| Compound | Symmetry | Case | measured | Method | Remark | Result |
|---|---|---|---|---|---|---|
| rock-salt VC | Fm-3m | - | band gap = 0 eV (NaCl type, a metal, no gap) | DFT (r2SCAN) | - | calculated band gap 0.00 eV |
| HfSn3O8 | P2 | - | - | DFT (PBEsol) | - | highest zone-centre vibration of the computed cell 728.1 cm⁻¹; energy of mixing from SnO2 and HfO2 in the Pbcn structure 9.377 meV/atom |
| Ca2HfSe4 | I4/mmm | - | - | DFT (PBEsol) | - | volume 27.1 Å³/atom |
| monoclinic Sr2Y2O5 | C2/m | - | - | hybrid DFT (HSE06) | - | calculated band gap 4.87 eV |
| rhombohedral ScSb3SeTe5 | R3m | - | - | DFT (PBEsol) | - | calculated smallest direct gap 0.314 eV |
| monoclinic Mg2Ge2PN3 | C2 | - | - | PET-OMAD-S (machine-learned potential) | - | shear modulus (Hill average) 56.19 GPa; Young's modulus (Hill average) 145.1 GPa; highest zone-centre vibration of the computed cell 670.9 cm⁻¹; energy of mixing from MgGeP2 and MgGeN2 in the I-42d structure 121.4 meV/atom; Poisson's ratio (Hill average) 0.291; longitudinal speed of sound in a polycrystal 6.892 km/s |
| hexagonal WSi2 | P6222 | -1% uniaxial strain along [1-100] | - | DFT (PBEsol) | - | energy relative to the unstrained cell 1.724 meV/atom; uniaxial stress, positive in tension -4.211 GPa |
| orthorhombic Ti3Al5 | Pmmm | - | - | hybrid DFT (HSE06) | - | lowest optical phonon at the zone centre (negative if imaginary) 192.6 cm⁻¹ |
| tetragonal TaNb2Mn3 | P4/mmm | - | - | hybrid DFT (HSE06) | without LO-TO splitting | highest zone-center phonon 332 cm-1 |
| monoclinic ordered Ge0.75Si0.25O2 | P2/m | - | - | DFT (PBEsol) | - | shear modulus (Hill average) 148.1 GPa; Young's modulus (Hill average) 369.7 GPa; Poisson's ratio (Hill average) 0.248; longitudinal speed of sound in a polycrystal 8.782 km/s; transverse speed of sound in a polycrystal 5.082 km/s |
| SiO2 | Ibam | -3.6% uniaxial strain along [100], other dimensions held | unstrained SiO2 (P42/mnm): optical gap = 8.75 eV (single crystal, 290 K, optical absorption threshold) | hybrid DFT (HSE06) | - | calculated smallest direct gap 7.876 eV |
| TiRuW2N4 | Pmm2 | - | - | hybrid DFT (HSE06) | doubtful: it includes the strain energy of another functional's geometry | formation energy -0.37 eV/atom |
| In3BN3P | P3m1 | +2% biaxial strain in the (11-20) plane | - | DFT (PBEsol) | doubtful: the smearing may have much effect on the result; without LO-TO splitting | highest zone-center phonon 856 cm-1 |
| orthorhombic Y2Pt2Zn | Immm | - | - | TPSS | doubtful: it includes the strain energy of another functional's geometry | formation energy -1.00 eV/atom |
| zinc metasilicate ilmenite | - | under uniaxial strain of -1.5% in the [1-100] direction | - | r²SCANh | - | calculated smallest direct gap 5.909 eV |
| hexagonal RbY2InS4 | P-6m2 | - | - | PET-OMAD-S (machine-learned potential) | - | shear modulus (Hill average) 26.34 GPa; Young's modulus (Hill average) 66.47 GPa; elastic constant C11 82.29 GPa; elastic constant C12 28.43 GPa; elastic constant C13 27.72 GPa; elastic constant C33 86.33 GPa |
| orthorhombic K2TlCl3 | Immm | +1% equibiaxial strain in (100) | - | DFT-LDA | - | volume 29.1 Å³/atom |
| SrPbSn2O6 | R3 | - | - | DFT (PBEsol) | - | hole mass (harmonic mean over directions) 1.547 m_e; shear modulus (Hill average) 39.33 GPa; Young's modulus (Hill average) 104.8 GPa; highest zone-centre vibration of the computed cell 584.7 cm⁻¹; Poisson's ratio (Hill average) 0.332; longitudinal speed of sound in a polycrystal 4.740 km/s |
| rhombohedral ordered Ge0.5Si5.5C | R3m | - | - | OFR2 | - | density of states within about 0.4 eV of the Fermi level 0.093 states/eV per atom |
| PbGe3C2 | P3m1 | at 5 GPa | - | hybrid DFT (HSE06) | without LO-TO splitting | highest zone-center phonon 717 cm-1 |
| rhombohedral In2Al5As4P3 | R3m | -1% equibiaxial strain in (0001) | - | hybrid DFT (HSE06) | - | calculated band gap 1.46 eV |
| Cd2Zn2S3Se | Amm2 | - | - | hybrid DFT (HSE06) | - | calculated band gap 2.11 eV |
| trigonal MgS (magnesium sulphide) | P3m1 | - | MgS (Fm-3m): highest zone-centre phonon = 240 cm⁻¹ (infrared spectroscopy) | DFT (r2SCAN) | without LO-TO splitting | highest zone-center phonon 416 cm-1 |
| monoclinic WO2 (tungsten dioxide) | P2_1/c | - | - | DFT (r2SCAN) | - | density of states within about 0.4 eV of the Fermi level 0.146 states/eV per atom |